CdThMo3O12 (P63/m): calculated and measured properties

Volume
- experiment: 15.54 Å³/atom (diffraction)
- calculated, HSE06 hybrid DFT: 16.13 Å³/atom
- calculated, r2SCAN meta-GGA: 15.66 Å³/atom